Simulation summary

[r2SCAN+rVV10] AgCN (R3m): net magnetization = 0.00 Bohr magnetons per atom
[the Bethe-Salpeter equation (on r2SCAN's bands)] monoclinic Ba2MgCl6 (P21/c), gap: HSE06: S1 exciton binding energy (BSE) = 1.107 eV, energy separation from S1 to the first bright excitonic state = 8 meV, total oscillator strength of the first bright excitonic transition = 0.23 per nm³, polarization-maximized oscillator strength of the lowest bright excitonic transition = 0.7 per nm³, singlet–triplet exchange splitting of the lowest exciton = 81.6 meV
[DFT-r2SCAN] orthorhombic LiBO2 (lithium metaborate) (P212121), gap: HSE06, wavelength: 193, thickness: 500: calculated Kane energy parameter of the lowest vertical band-to-band transition = 0.00 eV
[r2SCAN+rVV10] orthorhombic TlOF (thallium(III) oxide fluoride) (Cmcm): calculated Eg (direct) = 0.93 eV
[DFT-r2SCAN] monoclinic Cu4O5 (C2/m): cell volume per atom = 10.3 A^3/atom
[DFT-PBE] hexagonal Mo2SiS (P-6m2): net magnetization = 0.00 Bohr magnetons per atom
[DFT-HSE06] RbRh(SO4)2 (C2/m): calculated VBM–CBM gap = 3.46 eV
[DFT-r2SCAN] hexagonal AlB4O6N (P63mc): calculated density = 3.32 g/cm3, decomposition energy (negative if stable) = -44 meV per atom, cohesive energy of the solid = 6.75 eV atom⁻¹
[DFT-r2SCAN] Ag2FeO3 (C2): calculated VBM–CBM gap = 0.21 eV
[DFT-HSE06] orthorhombic Hg2GeSiO6 (Pmn21): calculated VBM–CBM gap = 3.85 eV
[DFT-PBE] orthorhombic BaDy2CoO5 (Immm): calculated density = 7.98 g/cm3, decomposition energy (negative if stable) = 66 meV per atom, density of states at the Fermi level = 0.22 per eV per atom
[DFT-r2SCAN] cubic YScAl4 (F-43m): cell volume per atom = 19.1 A^3/atom
[r2SCAN+rVV10] sulvanite Cu3NbTe4 (P-43m): calculated density = 6.40 g/cm3, decomposition energy (negative if stable) = -77 meV per atom, cohesive energy of the solid = 3.98 eV atom⁻¹
[r2SCAN+rVV10] Ba2Ge (Fm-3m): cell volume per atom = 42.0 A^3/atom; vs observed: Ba2Ge (Pnma): volume 38.42 Å³/atom (diffraction)
[DFT-r2SCAN] orthorhombic Mn4Ni3Cu3Si2 (Amm2): calculated density = 7.22 g/cm3, decomposition energy (negative if stable) = 3 meV per atom, cohesive energy of the solid = 4.32 eV atom⁻¹, density of states at the Fermi level = 0.29 per eV per atom
[DFT-HSE06] NaCaBi (Pnma): calculated Eg (direct) = 0.87 eV
[DFT-PBE] orthorhombic Be11Si2B6 (C222): net magnetization = 0.00 Bohr magnetons per atom
[r2SCAN+U] trigonal K2AgCrCl6 (P-3m1): calculated density = 2.72 g/cm3, decomposition energy (negative if stable) = 15 meV per atom
[PBEsol+DMFT at 600 K with a fixed double counting, paramagnetic] cubic SrCo2H6 (Fd-3m): Eg (DMFT, paramagnetic) = 0.0 eV, DMFT mass enhancement 1/Z = 1.8, electronic specific heat coefficient γ per formula unit from dynamical mean-field theory = 17.8 mJ/(mol K²), largest single-axis instantaneous local moment from dynamical mean-field theory = 1.35 μB, largest PM-state long-lived site magnetic moment along one axis calculated with DMFT = 0.4 μB
[DFT-PBEsol] trigonal CaMnNi2P2 (P-3m1): net magnetization = 0.57 Bohr magnetons per atom
[DFT-PBE] orthorhombic Cs3TeI (Pnma): cell volume per atom = 57.9 A^3/atom
[DFT-HSE06] cubic Cs2KYBr6 (Fm-3m): calculated Eg (direct) = 5.59 eV
[DFT-HSE06] AgPdF3 (R-3c): calculated Eg (direct) = 3.47 eV
[DFT-HSE06] Cs2NaYBr6 double perovskite: calculated VBM–CBM gap = 5.51 eV